First-principles data

compound & symmetry & case & observed & method & result \\
\hline
tetragonal Al1 N3 Sc2 & #139 & - & - & DFT (PBEsol) & a 3.095 Å; c 12.96 Å; calculated density 4.252 g/cm3; mean distance to the closest neighbouring atom 2.092 Å; shortest bond length from Sc to its first coordination sphere 2.112 Å; maximum first-shell bond length around scandium 2.295 Å \\
orthorhombic C1 Li1 & #71 & at 8 GPa & C1 Li1 (orthorhombic, Immm) at ambient pressure: density = 1.3 g/cm³; C1 Li1 (Immm): a = 3.652, b = 4.831, c = 5.434 Å (diffraction, on the paper's own axes) & r2SCAN meta-GGA & a 3.385 Å; b lattice parameter 4.674 Å; c 5.065 Å; calculated density 1.571 g/cm3; mean distance to the closest neighbouring atom 1.672 Å; shortest bond length from C to its first coordination sphere 1.245 Å \\
diamond-cubic germanium & #227 & - & a = 5.658 Å (diamond, table headed low temperature), density = 5.32 g/cm³ (α) & DFT (PBEsol) & a 5.673 Å; calculated density 5.286 g/cm3; mean distance to the closest neighbouring atom 2.456 Å; shortest bond length from Ge to its first coordination sphere 2.456 Å; maximum first-shell bond length around germanium 2.456 Å \\
hcp zinc & #194 & - & a = 2.665, c = 4.947 Å (hcp, 298 K), density = 7.13 g/cm³ (distorted hcp) & DFT (PBEsol) & a 2.584 Å; c 4.973 Å; calculated density 7.551 g/cm3; mean distance to the closest neighbouring atom 2.584 Å; shortest bond length from Zn to its first coordination sphere 2.584 Å; maximum first-shell bond length around zinc 2.900 Å \\